DFT results

r2SCAN+rVV10 run on RbAg2PSe3S (No. 8) finished: formation energy = -0.49 eV per atom
DFT (r2SCAN) run on A15 V3Si (No. 223) finished: formation energy = -0.51 eV per atom; vs experiment: formation enthalpy = -163 kJ/mol (give or take 0.018, at 298.15 K, by fluorine combustion calorimetry)
DFT (r2SCAN) run on HfNb3B4 (No. 25) finished: formation energy = -0.84 eV per atom
r2SCAN+U run on LaNiPuO6 (No. 163) finished: formation energy = -2.61 eV per atom
DFT (r2SCAN) run on YIrAl4Si2 (No. 123) finished: formation energy = -0.61 eV per atom
r2SCAN+rVV10 run on Ag4TiTe4 (No. 121) finished: formation energy = -0.28 eV per atom
DFT (r2SCAN) run on ThV2O7·2H2O (No. 2) finished: formation energy = -2.31 eV per atom
DFT (r2SCAN) run on SrPd6Ag6 (No. 71) finished: formation energy = -0.20 eV per atom
r2SCAN+U run on MgCoO(PO4) (P-1) finished: formation energy = -2.29 eV per atom
DFT (r2SCAN) run on Sc8CoZn2 (No. 12) finished: formation energy = -0.19 eV per atom
r2SCAN+U run on Mn2O3F (No. 5) finished: formation energy = -2.07 eV per atom
DFT (r2SCAN) run on NbIrGa (P-6m2) finished: formation energy = -0.62 eV per atom
DFT (r2SCAN) run on Ag2PdF7 (No. 15) finished: formation energy = -1.35 eV per atom
DFT (r2SCAN) run on YPd2 (No. 191) finished: formation energy = -0.74 eV per atom
DFT (r2SCAN) run on Mn2Ga3 (No. 83) finished: formation energy = -0.18 eV per atom
r2SCAN+rVV10 run on MgZnPo2 (No. 122) finished: formation energy = -0.49 eV per atom
DFT (r2SCAN) run on Li2YbPuF8 (No. 82) finished: formation energy = -3.85 eV per atom
DFT (r2SCAN) run on CuZnP (No. 160) finished: formation energy = -0.17 eV per atom
DFT (r2SCAN) run on V2BC (No. 63) finished: formation energy = -0.72 eV per atom
DFT (r2SCAN) run on SrAu2In2 (P4/nmm) finished: formation energy = -0.62 eV per atom
DFT (r2SCAN) run on Y3Pd2Zn (No. 164) finished: formation energy = -0.71 eV per atom
DFT (r2SCAN) run on InTa(PO4)2(SO4) (No. 9) finished: formation energy = -2.25 eV per atom
r2SCAN+rVV10 run on Hg2SBrCl (No. 12) finished: formation energy = -0.49 eV per atom
DFT (r2SCAN) run on K2TlNpO5 (No. 71) finished: formation energy = -2.19 eV per atom
DFT (r2SCAN) run on Mg2Pd6B (No. 225) finished: formation energy = -0.60 eV per atom
DFT (r2SCAN) run on Heusler Co2TaAl finished: formation energy = -0.50 eV per atom
DFT (r2SCAN) run on Cu4CoS4 (No. 121) finished: formation energy = -0.31 eV per atom
DFT (r2SCAN) run on Sr4Al3Si (No. 25) finished: formation energy = -0.30 eV per atom
DFT (r2SCAN) run on FeSb2 (No. 140) finished: formation energy = 0.25 eV per atom; vs experiment: FeSb2 (Pnnm): formation enthalpy = -15.1 kJ/mol (298 K)
r2SCAN+rVV10 run on K4NaCuO2S (No. 123) finished: formation energy = -1.21 eV per atom
r2SCAN+rVV10 run on CaBi2Sb (No. 123) finished: formation energy = -0.42 eV per atom
DFT (r2SCAN) run on DyCu4Ag (No. 216) finished: formation energy = -0.25 eV per atom